formula & space group & system & functional & remark & result & measured \\
\hline
trigonal Mg$_2$BeCd$_3$Te$_6$ & P3m1 & -0.5% isotropic strain within the (0001) plane & hybrid DFT (HSE06) & - & computed minimum direct energy gap 1.966 eV; directionally averaged hole effective mass (harmonic mean) 0.348 m_e; energy relative to the unstrained structure 0.438 meV atom⁻¹; mean in-plane stress σ$_∥$ (positive = tensile) -0.359 GPa & - \\
tetragonal MnFe$_2$Si & P4/mmm & collinear up-up-down state & DFT (r2SCAN) & - & net magnetization 0.29 μB/atom & MnFe2Si (Fm-3m): saturation moment per atom = 0.55 μB (polycrystal, 3 K, vibrating sample magnetometry) \\
trigonal ScBiH$_2$ClI$_3$ & P3m1 & - & r2SCAN+D3(BJ) & - & formation enthalpy -0.89 eV/atom & - \\
orthorhombic SrMgSi & Pnma & under uniaxial strain of -1% in the [100] direction & PET-MAD-S 1.6 (machine-learned potential) & - & atomic volume 25.3 Å3/atom & - \\
cubic methane & I-43m & - & TASK & - & computed E$_{gap}$ 11.34 eV & - \\
triclinic Pt$_6$Cu$_8$SnPb & P-1 & -0.5% isotropic strain within the (001) plane & PET-OMat-S (machine-learned potential) & - & energy relative to the unstrained structure 0.474 meV atom⁻¹; mean in-plane stress σ$_∥$ (positive = tensile) -1.040 GPa & - \\
triclinic CoPtSe$_4$ & P1 & - & r2SCAN+rVV10 & - & atomic volume 19.1 Å3/atom & - \\
Ba4SbAsBr2 & I-4m2 & - & DFT-PBEsol & - & compression modulus 27 GPa & - \\
Ca2Zr2N5 & P4/mmm & - & DFT-PBEsol & without LO-TO splitting & top zone-centre optical mode 757 1/cm & - \\
rhombohedral Ba$_2$PdTe & R-3m & - & M05 & - & computed minimum direct energy gap 1.647 eV & - \\
rhombohedral Hg$_3$Zn$_4$Te$_7$ & R3m & -1.5% isotropic strain within the (0001) plane & DFT (r2SCAN) & - & unit-cell parameter a 4.390 Å; unit-cell edge length c 77.59 Å; density ρ 6.755 g/cm3; average nearest-neighbour interatomic distance 2.688 Å; smallest first-neighbour distance of tellurium 2.632 Å; longest center-to-vertex distance in the Te coordination polyhedron 2.808 Å & - \\
monoclinic Sr$_2$GaP$_2$O$_8$F$_2$ & P2$_1$/c & - & DFT (r2SCAN) & doubtful: the cell may not be fully relaxed; without LO-TO splitting & top zone-centre optical mode 1070 1/cm & - \\
monoclinic Sc$_3$AsS$_3$ & P2$_1$/m & - & DFT-PBEsol & - & formation enthalpy -1.76 eV/atom & - \\
triclinic C$_2$H$_7$N$_3$Se$_2$ & P-1 & - & rVV10 & - & compression modulus 22 GPa & - \\
trigonal rubidium lithium molybdate & P31c & (0001) biaxial strain, ε$_∥$ = +1%, ε$_⊥$ = 0 & hybrid DFT (HSE06) & - & average nearest-neighbour interatomic distance 1.953 Å; smallest first-neighbour distance of lithium 1.938 Å; longest center-to-vertex distance in the Li coordination polyhedron 1.957 Å & - \\
monoclinic Sc$_5$HfN$_5$ & C2/m & under 9 GPa pressure & hybrid DFT (HSE06) & - & DOS within ~0.4 eV of E$_F$ 0.220 states/eV per atom & - \\
rhombohedral Sn$_3$Zn$_2$Te$_5$ & R-3m & - & DFT-PBEsol & - & DOS within ~0.2 eV of E$_F$ 0.188 states/eV per atom & - \\
PbGe2Cl6 & C2/m & -3% uniaxial strain along [100] & rev-vdW-DF2 & - & directionally averaged hole effective mass (harmonic mean) 2.851 m_e & - \\
Pt3Te2 & R32 & -1.5% biaxial strain in the (11-20) plane & PET-OMat-S (machine-learned potential) & - & atomic volume 21.4 Å3/atom & - \\
Y2CI2 & P-3m1 & - & HSE12s & - & computed minimum direct energy gap 1.599 eV & - \\
orthorhombic Fe$_3$Pd$_5$ & Cmmm & in the ferromagnetic phase & DFT (r2SCAN) & - & atomic volume 14.1 Å3/atom & - \\
tetragonal LuMgSn$_2$ & P4/nmm & - & DFT (r2SCAN) & - & density ρ 7.528 g/cm3; average nearest-neighbour interatomic distance 3.040 Å; unit-cell parameter a 4.345 Å; unit-cell edge length c 10.20 Å; mean bond length between the Mg site and its 12 nearest neighbours 3.171 Å & - \\
D03 Mn$_3$Ga & Fm-3m & - & DFT-PBEsol & not the ground state & atomic volume 11.3 Å3/atom & - \\
trigonal bismuth sulfide & P31c & +0.8% isotropic strain within the (0001) plane & DFT-PBEsol & - & directionally averaged hole effective mass (harmonic mean) 0.495 m_e; energy relative to the unstrained structure 0.527 meV atom⁻¹; mean in-plane stress σ$_∥$ (positive = tensile) 0.500 GPa & - \\
monoclinic TiNb$_4$ & C2/m & - & RPA@r2SCAN & - & formation enthalpy 0.02 eV/atom & - \\
cubic Ru$_2$FeAl & Fm-3m & (110) biaxial strain, ε$_∥$ = +1.6%, ε$_⊥$ = 0 & TM & not the ground state & computed E$_{gap}$ 0.00 eV & - \\
tetragonal CoRuNi$_4$Zn$_2$C$_2$ & I4/mmm & - & DFT (r2SCAN) & - & DOS within ~0.2 eV of E$_F$ 0.509 states/eV per atom; Hill shear modulus 96.90 GPa; VRH Young's modulus 254.5 GPa; elastic constant C$_{11}$ 319.1 GPa; elastic constant C$_{12}$ 205.7 GPa; elastic constant C$_{13}$ 129.5 GPa & - \\
trigonal Mg$_2$PbCl$_6$ & P-31m & (0001) biaxial strain, ε$_∥$ = +3%, ε$_⊥$ = 0 & DFT-PBEsol & - & energy relative to the unstrained structure 11.59 meV atom⁻¹; mean in-plane stress σ$_∥$ (positive = tensile) 2.499 GPa & - \\
orthorhombic CoPtNi$_2$Si$_4$ & Pmm2 & - & DFT (LDA) & - & computed E$_{gap}$ 0.00 eV & - \\
monoclinic CoNi$_5$ & C2/m & +1% isotropic strain within the (001) plane & DFT-PBEsol & - & DOS within ~0.2 eV of E$_F$ 1.331 states/eV per atom; spin polarisation in the vicinity of the Fermi level -75.85 %; largest atomic spin magnetic moment 1.726 μ_B; energy relative to the unstrained structure 2.860 meV atom⁻¹; mean in-plane stress σ$_∥$ (positive = tensile) 4.580 GPa & - \\
orthorhombic SrPt$_2$B$_2$ & Fddd & - & PET-OMat-S (machine-learned potential) & - & compression modulus 139 GPa & - \\
tetragonal Sc$_2$OsPd & P4/mmm & - & DFT-PBEsol & - & formation enthalpy -0.71 eV/atom & - \\